DFT results

Compound, Symmetry, System, Theory, Remark, Cell volume per atom [Å3/atom], observed
Al2O6ScY, "P-3m1, #164", -, PBEsol, -, 11.0, -
CuPt, "Pmmn, #59", -, r2SCAN, -, 13.8, -
AsBiTl2, "I-42d, #122", under biaxial strain of +2.4% in the (110) plane, r2SCAN, -, 36.6, -
C5HfNbTa2Zr, "Imm2, #44", under biaxial strain of -1.5% in the (001) plane, PBEsol, -, 11.3, -
Mo2Ni2W, "I4mm, #107", -0.8% axial strain in the [001] direction, EAM (force field), doubtful: it relaxed to a cell whose proportions differ from the given one's by over 8%, 14.2, -
Ta2W6NbMo, Amm2, -, r2SCAN, -, 16.4, -
Al3Zr2, "Fdd2, #43", under biaxial strain of -2% in the (001) plane, EAM (force field), -, 19.7, -
orpiment (As2S3), P21/c, -2.4% uniaxial strain along [001], r²SCAN+D3(BJ), -, 23.5, unstrained As2S3 (P21/c): volume 23.14 Å³/atom (diffraction)
OsTa3, "Pm-3n, #223", +0.75% axial strain in the [110] direction, MACE-MPA-0 (machine-learned potential), -, 16.9, -
Ta3Mo5, Imm2, at 2 GPa, r²SCAN+rVV10, -, 16.1, -
ZrNb2MoS8, P3m1, -, rev-vdW-DF2, -, 19.7, -
BiNa2Rb, "Pmmn, #59", -, r2SCAN, -, 38.5, -
Zr2AlC MAX phase, P63/mmc, -, r2SCAN, -, 17.4, -
MoTa2W9, "P-3m1, #164", under biaxial strain of +0.8% in the (11-20) plane, EAM (force field), -, 16.3, -
D022-Al3Mg, -, -, r2SCAN, -, 17.3, -
Ni3Ru4, "I4/mmm, #139", -, PET-OMat-S (machine-learned potential), -, 12.6, -
AuBaMgSi2, "I-4m2, #119", -, MACE-MPA-0 (machine-learned potential), -, 22.4, -
PdSc2Zr, "P4/mmm, #123", -, LDA, -, 19.2, -
YWN3, C2/c, -, HSE06, -, 15.2, -
thallium bismuth sulfide (TlBiS2), "R3m, #160", -, HSE06, -, 27.7, "TlBiS2 (R-3m): volume 26.59 Å³/atom (295 K, diffraction)"
Li3AsSSe3, Cc, -, r2SCAN, -, 19.3, -
hafnium sesquioxide (Hf2O3), "C2/m, #12", -0.75% axial strain in the [010] direction, PET-OMAD-S (machine-learned potential), -, 12.5, -
calcium metaniobate (CaNb2O6), "C2/m, #12", -, MACE-MPA-0 (machine-learned potential), -, 14.4, CaNb2O6 (Pbcn): volume 12.41 Å³/atom (diffraction)
CaMg4O6Sr, "C2/m, #12", -, r2SCAN, -, 11.8, -
Cu2Pt3Rh2, "R3m, #160", -, PET-OMat-S (machine-learned potential), -, 14.2, -
Ag3Se4Te, "Cmmm, #65", +0.5% axial strain in the [001] direction, PBEsol, -, 21.2, -
AgAuLa6O12, "C2/m, #12", -, MACE-MPA-0 (machine-learned potential), -, 15.9, -
GaNTi2, "P63/mmc, #194", -0.8% axial strain in the [1-100] direction, PBEsol, -, 12.6, -
Ag2EuGa2, "I4/mmm, #139", -, PET-OMat-S (machine-learned potential), -, 21.5, -
thortveitite-type Sc2Ge2O7, C2/m, at 3 GPa, HSE06, -, 12.3, -
GaKSe2, "I-42d, #122", -, vdW-DF3-opt1, -, 27.9, -
CrCsTe2, "R3m, #160", external pressure of 0.5 GPa, PBEsol, -, 30.7, -